DFT results

Calculations on monoclinic FHfN (P2_1/c) (temperature: 600 K) with r2SCAN meta-GGA yield a lattice thermal conductivity (a) of 1.8 W/(m K), a lattice thermal conductivity (b) of 3.9 W/(m K) and a lattice thermal conductivity (c) of 4.9 W/(m K).
Calculations on tetragonal B2BaC2 (I4/mcm) (temperature: 300 K) with r2SCAN meta-GGA yield a lattice thermal conductivity of 33 W/(m K), an isotopically pure lattice thermal conductivity of 36 W/(m K), a lattice thermal conductivity in 100 nm grains of 21 W/(m K), a lattice thermal diffusivity of 19 mm²/s, an isochoric heat capacity of 1.79 MJ/(m³ K) and a heat capacity weighted anharmonic linewidth percent of frequency of 0.62.
With r2SCAN+U, we obtain for trigonal MnO6SnTe (P-31c) (temperature: 600 K) a lattice thermal conductivity (a) of 4.4 W/(m K), a lattice thermal conductivity (b) of 4.4 W/(m K) and a lattice thermal conductivity (c) of 2.5 W/(m K).
With r2SCAN+U, we obtain for hexagonal perovskite Ba3Cr2O9W (temperature: 300 K) a lattice thermal conductivity of 6.5 W/(m K), an isotopically pure lattice thermal conductivity of 6.6 W/(m K), a lattice thermal conductivity in 100 nm grains of 4.0 W/(m K), a lattice thermal diffusivity of 2.6 mm²/s, an isochoric heat capacity of 2.48 MJ/(m³ K) and a heat capacity weighted anharmonic linewidth percent of frequency of 1.2.
With r2SCAN meta-GGA, we obtain for Cu3VTe2Se2 (Cmm2) (at 300 K) a lattice thermal conductivity (a) of 6.4 W/(m K), a lattice thermal conductivity (b) of 6.1 W/(m K) and a lattice thermal conductivity (c) of 5.8 W/(m K).
With r2SCAN meta-GGA, we obtain for Ca3GaP3 (Cmce) (at 300 K) a lattice thermal conductivity of 2.8 W/(m K), an isotopically pure lattice thermal conductivity of 2.8 W/(m K), a lattice thermal conductivity in 100 nm grains of 1.8 W/(m K), a lattice thermal diffusivity of 1.7 mm²/s, an isochoric heat capacity of 1.64 MJ/(m³ K) and a heat capacity weighted anharmonic linewidth percent of frequency of 2.1.
Calculations on TiNiSi-type CoGeMn (temperature: 600 K) with r2SCAN meta-GGA (remark: metallic, and in good metals electrons carry most of the heat; by PBEsol, their part is 22 W/(m K) at 300 K; the lattice part leaves out scattering by electrons, so may be too high) yield a lattice thermal conductivity (a) of 2.4 W/(m K), a lattice thermal conductivity (b) of 3.1 W/(m K) and a lattice thermal conductivity (c) of 3.3 W/(m K).
Calculations on CaTi2O4 (Cmcm) (at 300 K) with r2SCAN+U yield a lattice thermal conductivity (a) of 14 W/(m K), a lattice thermal conductivity (b) of 11 W/(m K) and a lattice thermal conductivity (c) of 11 W/(m K).
Calculations on tetragonal BeSb2Si (I-42d) (temperature: 600 K) with r2SCAN+rVV10 yield a lattice thermal conductivity of 33 W/(m K), an isotopically pure lattice thermal conductivity of 34 W/(m K), a lattice thermal conductivity in 100 nm grains of 13 W/(m K), a lattice thermal diffusivity of 20 mm²/s, an isochoric heat capacity of 1.63 MJ/(m³ K) and a heat capacity weighted anharmonic linewidth percent of frequency of 0.59.
Calculations on NiGeTeO6 (P-31c) (at 600 K) with r2SCAN+U yield a lattice thermal conductivity (a) of 7.3 W/(m K), a lattice thermal conductivity (b) of 7.3 W/(m K) and a lattice thermal conductivity (c) of 5.1 W/(m K).
Calculations on monoclinic CuF5Sc (C2/c) (temperature: 300 K) with r2SCAN meta-GGA yield a lattice thermal conductivity (a) of 5.0 W/(m K), a lattice thermal conductivity (b) of 2.2 W/(m K) and a lattice thermal conductivity (c) of 4.1 W/(m K).
Calculations on cubic AgCu7 (Fm-3m) (temperature: 600 K) with r2SCAN meta-GGA (remark: metallic, and in good metals electrons carry most of the heat; by r2SCAN, their part is 340 W/(m K) at 300 K; the lattice part leaves out scattering by electrons, so may be too high) yield a lattice thermal conductivity of 2.3 W/(m K), an isotopically pure lattice thermal conductivity of 2.3 W/(m K), a lattice thermal conductivity in 100 nm grains of 2.1 W/(m K), a lattice thermal diffusivity of 0.68 mm²/s, an isochoric heat capacity of 3.34 MJ/(m³ K) and a heat capacity weighted anharmonic linewidth percent of frequency of 5.6.
With r2SCAN meta-GGA, we obtain for Mg3P2 (P42/nmc) (at 300 K) a lattice thermal conductivity (a) of 5.0 W/(m K), a lattice thermal conductivity (b) of 5.0 W/(m K) and a lattice thermal conductivity (c) of 4.7 W/(m K).
Experimentally, SnS2 (P-3m1) has a thermal conductivity of 3.45 W/(m K) (nanostructure, 16 nm, in the basal plane, 295 K, microfabricated thermoelectric measurement platform). With r2SCAN+rVV10, we obtain for berndtite (tin(IV) sulfide) (P-3m1) (temperature: 300 K) a lattice thermal conductivity (a) of 16 W/(m K), a lattice thermal conductivity (b) of 16 W/(m K) and a lattice thermal conductivity (c) of 2.3 W/(m K).
Calculations on Sr2Zr7O16 (R-3) (at 600 K) with r2SCAN meta-GGA yield a lattice thermal conductivity (a) of 3.2 W/(m K), a lattice thermal conductivity (b) of 3.2 W/(m K) and a lattice thermal conductivity (c) of 3.6 W/(m K).
With r2SCAN+rVV10, we obtain for monoclinic GeO4Pd (C2/m) (temperature: 300 K) a lattice thermal conductivity of 61 W/(m K), an isotopically pure lattice thermal conductivity of 65 W/(m K), a lattice thermal conductivity in 100 nm grains of 28 W/(m K), a lattice thermal diffusivity of 23 mm²/s, an isochoric heat capacity of 2.61 MJ/(m³ K) and a heat capacity weighted anharmonic linewidth percent of frequency of 0.72.
Calculations on WO2F2 (Cmcm) (at 600 K) with r2SCAN+rVV10 yield a lattice thermal conductivity (a) of 4.9 W/(m K), a lattice thermal conductivity (b) of 4.8 W/(m K) and a lattice thermal conductivity (c) of 0.99 W/(m K).
Calculations on schafarzikite-type MgO4Sb2 (temperature: 600 K) with r2SCAN meta-GGA yield a lattice thermal conductivity of 2.2 W/(m K), an isotopically pure lattice thermal conductivity of 2.2 W/(m K), a lattice thermal conductivity in 100 nm grains of 1.9 W/(m K), a lattice thermal diffusivity of 0.86 mm²/s, an isochoric heat capacity of 2.51 MJ/(m³ K) and a heat capacity weighted anharmonic linewidth percent of frequency of 4.1.
Calculations on monoclinic GeLiO5Ta (P2_1/c) (temperature: 300 K) with r2SCAN meta-GGA yield a lattice thermal conductivity of 6.3 W/(m K), an isotopically pure lattice thermal conductivity of 6.3 W/(m K), a lattice thermal conductivity in 100 nm grains of 4.4 W/(m K), a lattice thermal diffusivity of 2.6 mm²/s, an isochoric heat capacity of 2.42 MJ/(m³ K) and a heat capacity weighted anharmonic linewidth percent of frequency of 3.4.
With r2SCAN meta-GGA, we obtain for orthorhombic Gd7LuO12 (I2_12_12_1) (temperature: 600 K) a lattice thermal conductivity of 4.8 W/(m K), an isotopically pure lattice thermal conductivity of 4.8 W/(m K), a lattice thermal conductivity in 100 nm grains of 3.2 W/(m K), a lattice thermal diffusivity of 1.9 mm²/s, an isochoric heat capacity of 2.54 MJ/(m³ K) and a heat capacity weighted anharmonic linewidth percent of frequency of 3.6.
Calculations on orthorhombic yttrium oxide fluoride (Pnma) (temperature: 600 K) with r2SCAN meta-GGA yield a lattice thermal conductivity (a) of 3.8 W/(m K), a lattice thermal conductivity (b) of 4.5 W/(m K) and a lattice thermal conductivity (c) of 3.9 W/(m K).
Calculations on La2OSeF2 (P63/m) (at 300 K) with r2SCAN meta-GGA yield a lattice thermal conductivity (a) of 1.6 W/(m K), a lattice thermal conductivity (b) of 1.6 W/(m K) and a lattice thermal conductivity (c) of 5.7 W/(m K).
With r2SCAN meta-GGA, we obtain for hexagonal Cl2H12Sr7 (P-6) (temperature: 300 K) a lattice thermal conductivity of 5.5 W/(m K), an isotopically pure lattice thermal conductivity of 5.6 W/(m K), a lattice thermal conductivity in 100 nm grains of 3.8 W/(m K), a lattice thermal diffusivity of 3.5 mm²/s, an isochoric heat capacity of 1.54 MJ/(m³ K) and a heat capacity weighted anharmonic linewidth percent of frequency of 2.5.
With r2SCAN+rVV10, we obtain for monoclinic FeKSe2 (C2/c) (temperature: 300 K) a lattice thermal conductivity (a) of 0.96 W/(m K), a lattice thermal conductivity (b) of 0.60 W/(m K) and a lattice thermal conductivity (c) of 2.2 W/(m K).